First-principles data

| Crystal | Space group | measured | Functional | Result |
|---|---|---|---|---|
| Ti6Ir5Cu | Immm | - | r2SCAN | calculated Eg (with SOC) 0.00 eV |
| Tl3HSe2O8 | C2/m | - | HSE06 | calculated Eg (with SOC) 4.79 eV; calculated SOC-corrected minimum direct gap 4.79 eV |
| MgAgSb | F-43m | MgAgSb (I-4c2): band gap = 0.16 eV (estimate from experiment) | r²SCAN+rVV10 | calculated Eg (with SOC) 0.00 eV |
| Hf2Co2Ir2GaAl | P-4m2 | - | r2SCAN | calculated Eg (with SOC) 0.00 eV |
| In6IrSe2S | P1 | - | r²SCAN+rVV10 | calculated Eg (with SOC) 0.00 eV |
| PdRh2Te4 | C2/m | - | HSE06 | calculated Eg (with SOC) 0.00 eV |
| HfNi15 | P4/mmm | - | r2SCAN | calculated Eg (with SOC) 0.00 eV |
| ZrTiSb | I4/mmm | - | r2SCAN | calculated Eg (with SOC) 0.00 eV |
| WSi | P4/nmm | - | r2SCAN | calculated Eg (with SOC) 0.00 eV |
| Cu4AuIn | F-43m | - | r2SCAN | calculated Eg (with SOC) 0.00 eV |
| Zr2Pd2AgAuIn2 | P-4m2 | - | r2SCAN | calculated Eg (with SOC) 0.00 eV |
| Sr2PtP | P21/m | - | r²SCAN+rVV10 | calculated Eg (with SOC) 0.00 eV |
| La2NiSn6 | Amm2 | - | r2SCAN | calculated Eg (with SOC) 0.00 eV |
| MgZrTa | Cmme | - | r2SCAN | calculated Eg (with SOC) 0.00 eV |
| Zr4GeTe5 | C2/m | - | HSE06 | calculated Eg (with SOC) 0.00 eV |
| Sr8PtAgAu2 | P2/m | - | r2SCAN | calculated Eg (with SOC) 0.00 eV |
| YPt2Al2 | I4/mmm | - | r2SCAN | calculated Eg (with SOC) 0.00 eV |
| LaBiIn2Te4 | P2/m | - | HSE06 | calculated Eg (with SOC) 0.00 eV |
| CaAu4Ga2Sn | R-3m | - | r2SCAN | calculated Eg (with SOC) 0.00 eV |
| La2Pt3Sn5 | Cmc21 | - | r2SCAN | calculated Eg (with SOC) 0.00 eV |
| HgSnSe | Cmme | - | HSE06 | calculated Eg (with SOC) 0.00 eV |
| NaTlPb2Se4 | P2/m | - | HSE06 | calculated Eg (with SOC) 0.00 eV |
| Cs3Sn4Cl12 | Im-3m | - | r²SCAN+rVV10 | calculated Eg (with SOC) 0.00 eV |
| Ta2MnCo9 | P4/mmm | - | r2SCAN | calculated Eg (with SOC) 0.00 eV |
| CaPt4Zn8 | I4/mmm | - | r2SCAN | calculated Eg (with SOC) 0.00 eV |
| AuSnTe | Pmn21 | - | r²SCAN+rVV10 | calculated Eg (with SOC) 0.00 eV |
| Ca2Pt3AgGa4 | P-4m2 | - | r2SCAN | calculated Eg (with SOC) 0.00 eV |
| laitakarite (Bi4Se3) | - | - | HSE06 | calculated Eg (with SOC) 0.00 eV |
| Ti3Ta2B6 | Cmmm | - | r2SCAN | calculated Eg (with SOC) 0.00 eV |
| Ba2Pt4AgAs3 | P-4m2 | - | r2SCAN | calculated Eg (with SOC) 0.00 eV |
| Sc3PtC | Imma | - | r2SCAN | calculated Eg (with SOC) 0.00 eV |
| Nb12AuAl3 | Pmmm | - | r2SCAN | calculated Eg (with SOC) 0.00 eV |